DFT results

Calculations on PbSi7C8 (No. 156) ([0001] axis strained uniaxially by +1.5%) with LDA (remark: doubtful: the gap is so narrow that the bands may be crossed or inverted) yield a computed smallest valence-to-conduction band gap at the same k-point of 0.678 eV.
With PBE, we obtain for lithium indium iron oxide (LiInFe4O8) (No. 216) (remark: not the ground state; doubtful: the average over energy may be far from the value at the Fermi level itself, and can even change the other way) a near-Fermi-level density of states (DOS, window half-width ≈ 0.4 eV) of 0.784 states/eV per atom and a spin polarization near E_F of -0.36 %.
Calculations on Sb2SSeI2 (No. 31) (shear strain of +1.8% between the [100] and [001] directions) with HSE06@PBE yield a computed VBM–CBM gap of 2.1 eV.
With PBE, we obtain for ScAlN2 (P3m1) a softest optical mode frequency at q = 0 (negative if unstable) of 82.37 cm⁻¹, a mean electronic dielectric constant ε_∞ of 5.762, a direction-averaged n(0) of 2.401 and a birefringence n_∥ − n_⊥ relative to the optic axis of -0.019.
Calculations on MnFe3Ni3Co (Pmm2) with PBEsol yield a near-Fermi-level density of states (DOS, window half-width ≈ 0.4 eV) of 1.204 states/eV per atom, a spin polarization near E_F of -30.63 % and a largest on-site spin moment of 2.852 Bohr magnetons.
With PBE+U, we obtain for Mn3Cr4O6F6 (I-43m) a net magnetic moment μ of 1.4 μB per atom.
With HSE06@PBE, we obtain for an atomically thin sheet of bismuth sulfide (Bi2S3) a computed smallest valence-to-conduction band gap at the same k-point of 2.039 eV.
With LDA, we obtain for ordered Ga0.5Al0.5 (No. 164) a near-Fermi-level density of states (DOS, window half-width ≈ 0.2 eV) of 0.398 states/eV per atom.
With PET-OMat-S (machine-learned potential), we obtain for indium gallium aluminum antimonide (InGaAlSb3) (No. 156) a compression modulus of 42 GPa.
With PBEsol, we obtain for lead tin selenide (PbSn4Se5) (No. 139) ([100] axis strained uniaxially by +2.25%) a c lattice constant of 29.88 Å, a ρ of 6.658 g/cm³, a distance from selenium to the furthest atom in its first coordination sphere of 3.047 Å and an average Poisson strain of -0.816 %.
Calculations on InB2N2P (Cm) with rVV10 yield an effective mass of electrons of 0.38 m₀.
With PBEsol, we obtain for A15 SnTa3 (+2.4% equibiaxial strain in (001)) a ρ of 14.63 g/cm³, an average nearest-neighbor distance ⟨d_NN⟩ of 2.698 Å, a smallest first-neighbour distance of tantalum of 2.584 Å, a distance from tantalum to the furthest atom in its first coordination sphere of 3.289 Å and a strain along the (001) plane normal of -1.797 %.
With PBE, we obtain for Li6CoCl8 (Fm-3m) (-3.6% biaxial strain in the (001) plane) a net magnetic moment μ of 0.2 μB per atom.
With PBE+D3(BJ), we obtain for AlB5P6 (P-6m2) a ρ of 2.182 g/cm³, an average nearest-neighbor distance ⟨d_NN⟩ of 1.938 Å, a lattice parameter a of 3.358 Å, a c lattice constant of 20.81 Å and an average distance from the P site to its 3 nearest neighbors of 1.938 Å.
Calculations on Zn2PBr (No. 156) with r2SCAN+D3(BJ) (remark: doubtful: the gap is so narrow that the bands may be inverted) yield an effective mass of electrons of 0.22 m₀.
With MACE-MPA-0 (machine-learned potential), we obtain for ordered Hg0.5Zn0.5S0.625Se0.375 (No. 8) ([100] axis strained uniaxially by +1%) a volume per atom of 25 A^3/atom.
With HSE06, we obtain for ordered Hf0.5Zr0.25Ti0.25O2 (No. 160) a computed VBM–CBM gap of 3.5 eV.
In the lab, unstrained SnTe (Fm-3m) shows a volume of 31.55 Å³/atom (diffraction). Calculations on rock-salt SnTe (Fm-3m) (+1% biaxial strain in the (001) plane) with PBEsol yield a volume per atom of 32 A^3/atom.
With rigid-ion Morse (force field), we obtain for ordered Ge0.5Si0.5O2 (No. 5) ([001] axis strained uniaxially by -4.5%) a volume per atom of 17 A^3/atom.
With PBEsol, we obtain for strontium gallium vanadium oxide (Sr2GaVO6) (No. 123) a computed VBM–CBM gap of 0.0 eV.
With PBE, we obtain for ordered Sr0.5Ca0.5Zr0.5Ti0.5O3 (No. 85) (+2.4% strain along [110], no Poisson relaxation) a computed VBM–CBM gap of 2.6 eV.
Calculations on HfSn2GeO8 (Cmm2) (+3% uniaxial strain along [100], other dimensions held) with LDA yield an effective mass of electrons of 0.27 m₀.
With PBEsol, we obtain for Fe2Co3PtNi6 intermetallic (No. 6) (+2% equibiaxial strain in (010)) a net magnetic moment μ of 1.2 μB per atom.
Experiment gives SiO2 (C2221) a = 5.034, b = 8.755, c = 8.212 Å (diffraction, on the paper's own axes). Experiment gives unstrained SiO2 (α-tridymite, C2221) a density of 2.26 g/cm³. Calculations on SiO2 (No. 20) (-1% equibiaxial strain in (001)) with r2SCAN yield a lattice parameter a of 4.894 Å, a b-axis lattice constant of 8.756 Å, a c lattice constant of 8.205 Å, a ρ of 2.270 g/cm³, an average nearest-neighbor distance ⟨d_NN⟩ of 1.607 Å and a smallest first-neighbour distance of oxygen of 1.602 Å.